Calculations on Rb2GeSb2 [Ibam, no. 72] with HSE06 yield a density of 3.964 g/cm³, a mean distance to the nearest neighbour of 3.092 Å, a lattice constant a of 7.695 Å, a lattice constant b of 14.75 Å, a lattice constant c of 7.193 Å and a mean distance from the Ge site to its 4 nearest neighbours of 2.672 Å.
Calculations on selenium [C222_1, no. 20] with QSGW yield a computed smallest direct gap of 2.359 eV. As measured, Se (P3221) has a smallest direct gap of 1.95 eV (at an unstated temperature).
Calculations on Fe7Ge [I4/mmm, no. 139] with r2SCAN yield a computed band gap of 0.0 eV.
With HSE06, we obtain for Cs3SbBr6 [Fm-3m, no. 225] a computed smallest direct gap of 3.596 eV.